First-principles data

rev-vdW-DF2 run on CrAs3Se6S2 (C2/m, #12) finished: calculated band-gap energy = 0.00 eV
DFT-HSE06 run on Ga5N2P3 (R3m, #160) finished: calculated band-gap energy = 0.00 eV
DFT-r2SCAN run on BaYGe2 (Cmcm, #63) finished: calculated band-gap energy = 0.00 eV
DFT-HSE06 run on Co3Ga2SnGe (C2/c, #15), nonmagnetic calculation finished: calculated band-gap energy = 0.00 eV
vdW-DF2 run on LaAg2InO2Se2 (P4mm) finished: calculated band-gap energy = 0.00 eV
BLYP run on Ca2LuAu7P3 (I-4m2, #119) finished: calculated band-gap energy = 0.00 eV
DFT-HSE06 run on cobalt oxyfluoride (P4_12_12, #92), parallel (FM) spin order (remark: doubtful) finished: calculated band-gap energy = 0.71 eV
WC run on HfMn3Ga8 (P3m1, #156) finished: calculated band-gap energy = 0.00 eV
DFT-HSE06 run on CsBrI6 (R-3m, #166) finished: calculated band-gap energy = 1.68 eV
DFT (LDA) run on HfIrSn (P-62m, #189) finished: calculated band-gap energy = 0.00 eV
DFT-PBEsol run on AuIn5S4Se4 (P-42m) finished: calculated band-gap energy = 0.29 eV
rVV10 run on dizirconium silicide (I4/mcm, #140), -1.2% uniaxial strain parallel to [110] finished: calculated band-gap energy = 0.00 eV; vs experimental value: unstrained Zr2Si (tetragonal, I4/mcm): band gap 0 eV (metallic, no gap)
DFT-HSE06 run on PtN2 (Pa-3), +0.5% uniaxial strain along [001] finished: calculated band-gap energy = 2.62 eV
DFT-r2SCAN run on double perovskite Cs2NaInBr6 finished: calculated band-gap energy = 2.46 eV
LDA+SOC run on bismuth nickelate (Pm-3m, #221) finished: calculated band-gap energy = 0.00 eV; vs experimental value: BiNiO3 (triclinic distorted perovskite, P-1): band gap 1.1 eV (powder, soft X-ray emission and absorption)
rev-vdW-DF2 run on SnTe2 (P63mc), +3% uniaxial strain along [0001], other dimensions held finished: calculated band-gap energy = 0.00 eV